DFT results

Cd6Se5Te (space group R3), +1% uniaxial strain along [0001]; DFT-LDA; volume: 28 Å³/atom
TiGeSi2N4O2 (space group P1, no. 1), +2% uniaxial strain along [010], other dimensions held; PET-OMAD-S (machine-learned potential); energy relative to the unstrained cell: 3.328 meV/atom; uniaxial stress, positive in tension: 3.904 GPa
InP, +2.4% uniaxial strain along [001]; PBE+D3(BJ); lowest optical phonon at the zone centre (negative if imaginary): 291.5 cm⁻¹
Cs2MnS2 (space group Ibam, no. 72); GGA-PBEsol; magnetic moment: 1.0 μB/atom
Au3Bi3In2Sn (space group P3m1, no. 156), +3% biaxial strain in the (0001) plane, other dimensions held; PET-OMAD-S (machine-learned potential); energy relative to the unstrained cell: 18.42 meV/atom; mean in-plane stress, positive in tension: 3.508 GPa
GaScO3 (space group R-3); optB86b-vdW (remark: doubtful: it includes the strain energy of another functional's geometry); formation energy: -2.9 eV/atom
TiO2 (space group P42/nmc, no. 137); PET-MAD-S 1.6 (machine-learned potential); volume: 10 Å³/atom [experiment: TiO2 (P42/mnm): volume 10.39 Å³/atom (300 K, diffraction)]
Fe2Cu2InAl (space group P-6m2, no. 187), at 2.5 GPa; GGA-PBE; change in volume: -2.086 %
Sr2CaF6 (space group Immm), +3.6% biaxial strain in the (001) plane, other dimensions held; PBE+D3; energy relative to the unstrained cell: 20.79 meV/atom; mean in-plane stress, positive in tension: 5.524 GPa
InGa2N3 (space group R3, no. 146), +1.2% biaxial strain in the (0001) plane; GGA-PBE; hole mass (harmonic mean over directions): 0.236 m_e; energy relative to the unstrained cell: 3.488 meV/atom; mean in-plane stress, positive in tension: 3.624 GPa
cubic perovskite BaTiO3; r²SCAN; theoretical smallest direct gap: 2.257 eV [experiment: band gap 3.41 eV (thermal gap from high-temperature equilibrium conductivity (above 600 C), conductivity minimum vs PO2)]
BSb, sheet, -1% biaxial strain in its plane; GGA-PBE; energy relative to the unstrained cell: 4.839 meV/atom; mean in-plane stress, positive in tension: -1.313 N/m
B-Ta2O5; r2SCAN+rVV10; theoretical band gap: 3.6 eV [experiment: Ta2O5 (phase not stated): band gap 4.2 eV (300 K)]
Lu2Hf2O7 (space group Fd-3m), on the lattice of Lu2Ti2O7; GGA-PBE; theoretical smallest direct gap: 2.868 eV
LaRhGe3 (space group I4mm); SCAN; density of states within about 0.2 eV of the Fermi level: 0.318 states/eV per atom
ZrSnSe4, nanosheet, +2.4% uniaxial strain in its plane, at right angles to a shortest lattice vector, other dimensions held; SevenNet-0 (machine-learned potential); energy relative to the unstrained cell: 2.445 meV/atom; uniaxial stress, positive in tension: 0.760 N/m
Cd3SnSe3Te (space group P3m1, no. 156), on the lattice of Cd3ZnSe3Te; GGA-PBEsol; mean distance to the nearest neighbour: 2.616 Å; mean distance from the Sn site to its 4 nearest neighbours: 2.914 Å
fluorite-type CoSi2 (space group Fm-3m), -1.5% biaxial strain in the (111) plane; DFT-LDA; density of states within about 0.2 eV of the Fermi level: 0.328 states/eV per atom; mean Fermi velocity: 7.684 10⁵ m/s; energy relative to the unstrained cell: 6.770 meV/atom; mean in-plane stress, positive in tension: -5.724 GPa
rock salt GaN (space group Fm-3m, no. 225); GFN1-xTB (tight binding); volume: 11 Å³/atom [experiment: GaN (P63mc): volume 11.52 Å³/atom (diffraction)]
beta-Zn2V2O7 (space group C2/m), +3% biaxial strain in the (010) plane, other dimensions held; PBE+U (remark: doubtful); hole mass (harmonic mean over directions): 1.529 m_e
PtNi5Al2 (space group R-3m); TPSS (remark: doubtful); density of states within about 0.2 eV of the Fermi level: 0.766 states/eV per atom
HfSiC2 (space group Cm); GGA-PBEsol; lattice constant a: 5.711 Å; lattice constant b: 3.297 Å; lattice constant c: 22.12 Å; density: 7.384 g/cm³; mean distance to the nearest neighbour: 1.967 Å; β of the conventional cell: 95.05 °
HfGe3O8 (space group Cmmm, no. 65); GGA-PBEsol (remark: doubtful: it includes the strain energy of another functional's geometry); formation energy: -2.1 eV/atom
LuSc2CoSi3 (space group C2/m, no. 12); GGA-PBE; lattice constant a: 9.974 Å; lattice constant b: 4.036 Å; lattice constant c: 12.92 Å; β of the conventional cell: 111.3 °